| crystal | space group | case | functional | remark | result | experimental value |
|---|---|---|---|---|---|---|
| Tl2Te3 | Pbam | - | r2SCAN | - | volume 36.4 Å³ per atom | Tl2Te3 (Cc): volume = 32.91 Å³/atom (diffraction) |
| YTh3C2 | R3m | wavelength: 633, thickness: 10 | PBEsol, for the best-conducting or the mean polarisation | above a zero of ε1 at 2.63 eV that is too damped to count | lowest plasmon resonance energy (max-conductivity or avg. polarization) 13.68 eV | - |
| Mg$_6$Cd$_2$Ga intermetallic | P$\bar{6}$2m, hexagonal | - | r2SCAN | - | magnetic moment 0.00 Bohr magnetons per atom | - |
| InTeI | P2$_1$/c, monoclinic | - | r2SCAN with independent particles and HSE06's gap | - | maximum theoretical power conversion efficiency (PCE) of a solar absorber layer 50 nm thick 8.9 % | - |